RbScTe2 in P-3m1 by r²SCAN+rVV10 → net spin moment 0.00 μ_B/atom
tetragonal CsMn6Ir4As2 in I4/mmm by r2SCAN → volumetric mass density 9.89 g/cm³, decomposition energy ΔEd (compound minus competing phases) 17 meV/atom, energy of cohesion 4.69 eV per atom, DOS at the Fermi level 0.42 per eV per atom
rhombohedral TaNb4S4(10-14) slab in R3m by r2SCAN → E_surf 1.31 J/m²
cubic MgIr2O4 in Fd-3m by r2SCAN → cell volume per atom 11.6 Å^3/atom
tetragonal Sr4AsTe2Br in I4/mmm by r²SCAN+rVV10 → G-modulus 22 GPa, modulus of elasticity in tension 54 GPa
NiZr2Te4 in C2/m by r2SCAN → net spin moment 0.00 μ_B/atom
rhombohedral Mg18GeSe13S6 in R-3 by r²SCAN+rVV10 → G-modulus 50 GPa, modulus of elasticity in tension 121 GPa
tetragonal Mg2GeO4 in P4122 by HSE06 → formation enthalpy -2.40 eV per atom
RuIr3Ga4 in Im-3m, (211) surface by r2SCAN → E_surf 1.93 J/m²
hexagonal AgF in P63/mmc by r²SCAN+rVV10 → net spin moment 0.00 μ_B/atom
211 MAX phase V2AlC by r2SCAN → theoretical bandgap 0.00 eV; vs experiment: band gap = 0 eV (MAX phase, a metal, no gap)
rhombohedral ZrRe2(11-20) slab in R-3m by r2SCAN → work function Φ 4.28 eV
rhombohedral MgWN2 in R3m by r²SCAN+rVV10 → net spin moment 0.00 μ_B/atom
AgCuHgSnS4 in I-4 by r2SCAN → formation enthalpy -0.35 eV per atom
tetragonal TiSi2(118) slab in I41/amd by r2SCAN → work function Φ 4.41 eV; vs experiment: TiSi2 (Fddd): work function = 3.95 eV
monoclinic Ba12CoMo11O48 in C2 by r²SCAN+U (remark: the magnetic order is undecided) → largest atomic magnetic moment 0.53 μ_B, magnetisation μ0M 0.01 T, min(E_non-FM) − EFM 0.0 meV per magnetic atom
CuGa3V4O16 in P2/m by r²SCAN+U → formation enthalpy -2.09 eV per atom
tetragonal MgF2 in I41/amd by r²SCAN+rVV10 → cell volume per atom 11.8 Å^3/atom; vs experiment: MgF2 (P42/mnm): volume = 10.73 Å³/atom (diffraction)
cubic Mo2Be3Si in P4332 by r2SCAN → net spin moment 0.00 μ_B/atom
Nb3Si5As in C2 by r²SCAN+rVV10 → formation enthalpy -0.52 eV per atom
orthorhombic Ti12V2Mo2N15 in Immm by r2SCAN → volumetric mass density 5.98 g/cm³, decomposition energy ΔEd (compound minus competing phases) 45 meV/atom, energy of cohesion 6.46 eV per atom, DOS at the Fermi level 0.36 per eV per atom
tetragonal CdIn2GeN4 in I-42m by r²SCAN+rVV10 → formation enthalpy -0.15 eV per atom
Sr6Sn2O in P21/c by r2SCAN → formation enthalpy -1.13 eV per atom
orthorhombic TiAl2(015) slab in Immm by r2SCAN → work function Φ 4.08 eV